Calculated properties

DFT-r2SCAN run on monoclinic As4 Ga1 In4 Sb1 in Cm, point defect V_As× (site 1 of 4), pure-element reservoirs, 30-atom supercell (remark: doubtful) finished: formation energy = 2.77 eV
HISS run on tetragonal Ca1 La1 Se2 in I4₁/amd, (001) face, 14.8-Å-thick slab finished: work function = 2.11 eV
HISS run on Cd4SSe2Te in I-42m, (100) surface, 9.2 Å film (remark: doubtful: the cell's symmetry or starting geometry may have kept it from a lower structure) finished: ionization energy = 5.07 eV
DFT-r2SCAN run on tetragonal F4 Tl2 Zn1 in I4/mmm, (100) face, 8.2-Å-thick slab finished: electron affinity = 2.22 eV
DFT-r2SCAN run on trigonal Ga1 In2 N3 in P31m, point defect V_N× (next to 1 Ga and 3 In), supercell size: 36 atoms finished: mean outward shift of the defect site's first shell of neighbours = -0.055 Å, largest shift of a host atom = 0.208 Å
DFT-PBEsol run on InCr3VTe8 in R3m, neutral Cr-on-Te antisite (next to 3 Cr and 1 In), 26-atom cell finished: density of states within about 0.4 eV of the Fermi level = 0.488 states/eV per atom, spin polarisation near the Fermi level = 59.95 %, net spin moment of the cell = 25.52 μB, largest spin moment on one atom = 3.995 μB
GW (G0W0@r2SCAN) run on KBiSe2 in R3m, (11-20) surface, 6.3 Å film finished: calculated smallest direct gap = 2.812 eV; vs experimental value: bulk KBiSe2 (alloy, Fm-3m): band gap 0.84 eV (diffuse reflectance)
r2SCAN+SOC run on Sn3Si4Ge7 in R3, C substituting for Ge (site 2 of 3), 1 in 14 finished: substitution energy = 2.07 eV
r2SCAN+SOC run on cubic Au1 Pd1 Ti6 in Pm3̄, point defect Cu_Pd, substituted fraction x = 1/4 finished: density of states within about 0.4 eV of the Fermi level = 1.116 states/eV per atom
DFT-r2SCAN run on triclinic Ag2 Cu2 Pt3 in P1̄ finished: density of states within about 0.4 eV of the Fermi level = 0.541 states/eV per atom
DFT-HSE06 run on tetragonal Ag1 Hf1 Mg1 Zr1 in P4mm, (110) face, 4.5-Å-thick slab (remark: doubtful: it includes the strain energy of another functional's geometry) finished: surface energy = 1.48 J/m²
DFT-r2SCAN run on D019 Co3Pt in P63/mmc, (0001) surface, 6.1 Å film finished: magnetic moment = 1.56 μB per atom
DFT-r2SCAN run on monoclinic Al1 As2 Ga3 Sb2 in Pm finished: lattice constant a = 7.232 Å, lattice constant b = 4.178 Å, lattice constant c = 7.244 Å
r2SCAN+D3(BJ)-ATM run on monoclinic Sc6 Se5 Si1 in C2/m finished: density of states within about 0.4 eV of the Fermi level = 0.447 states/eV per atom
DFT-r2SCAN run on cubic Al1 Ir2 Zn1 in Fm3̄m, (110) face, 6.3-Å-thick slab finished: work function = 4.99 eV
r2SCAN+SOC run on tetragonal Hf1 P3 Y2 in I4/mmm, (110) face, 13.6-Å-thick slab finished: work function = 3.38 eV
DFT-HSE06 run on hexagonal Cu1 Ni5 in P6̄m2 finished: density of states within about 0.2 eV of the Fermi level = 0.303 states/eV per atom, spin polarisation near the Fermi level = -26.70 %, largest spin moment on one atom = 1.067 μB
DFT-r2SCAN run on Ca4GeTeSe4 in I4/m finished: volume = 26.7 Å³ per atom
rVV10 run on tetragonal Au1 Mg5 Zn2 in I4/mcm, point defect Hg_Au, 25% Hg doping finished: density of states within about 0.4 eV of the Fermi level = 0.331 states/eV per atom
DFT-r2SCAN run on orthorhombic Mg5 Sn2 in Ibam, (110) face, 13.1-Å-thick slab finished: surface energy = 0.50 J/m²
EAM (force field) run on trigonal Fe4 Mo1 Ta1 in P3̄m1, (101̄0) face, 12.1-Å-thick slab finished: surface energy = 2.38 J/m²
r2SCAN+SOC run on Ti2CSb in P63/mmc, (10-10) surface, 13.9 Å film finished: work function = 3.28 eV
rev-vdW-DF2 run on monoclinic Al1 In1 Sc2 Se6 in Cm finished: formation energy = -1.14 eV per atom
rVV10 run on monoclinic Hf1 S6 Ti1 Zr1 in Cm finished: volume = 21.9 Å³ per atom
DFT-PBEsol run on hexagonal Ni₃In, point defect Nb_In, substituted fraction x = 1/6 (remark: doubtful) finished: net spin moment of the cell = 0.000 μB
PBEsol+U run on rhombohedral Cu3 O8 P2 in R3 (remark: not the ground state) finished: largest spin moment on one atom = 0.711 μB; vs experimental value: Cu3 O8 P2 (P-1): ordered moment 0.68 μB (for Cu)
r2SCAN+D3(BJ)+SOC run on anti-ThCr2Si2-type La₂BiO₂, point defect Ga_Bi, substituted fraction x = 1/5 finished: density of states within about 0.4 eV of the Fermi level = 0.285 states/eV per atom
PBEsol+DMFT run on rhombohedral Ca1 Ni1 Sr1 Zn1 in R3m, point defect Zn_Ni×, supercell size: 28 atoms finished: largest lasting moment of a d shell in the paramagnet = 0.036 μB, largest instantaneous moment of a d shell = 0.837 μB
TASK run on monoclinic Mg1 S2 Se1 Te1 Zn3 in Pm finished: electron effective mass = 0.24 electron masses
MACE-MPA-0 (machine-learned potential) run on rhombohedral Ba2 Ga1 In3 O8 in R3̄m finished: shear modulus (Hill average) = 25.80 GPa, Young's modulus (Hill average) = 71.23 GPa, highest zone-centre vibration of the computed cell = 561.7 cm⁻¹, Poisson's ratio (Hill average) = 0.380, longitudinal speed of sound in a polycrystal = 4.721 km/s, transverse speed of sound in a polycrystal = 2.075 km/s
DFT-PBEsol run on monoclinic O6 Pt2 Sn1 in C2/m, two-dimensional crystal, 2-layer finished: ionization energy = 6.85 eV
DFT (LDA) run on Sr2Pd3InGe4 in C222 finished: density of states within about 0.4 eV of the Fermi level = 0.432 states/eV per atom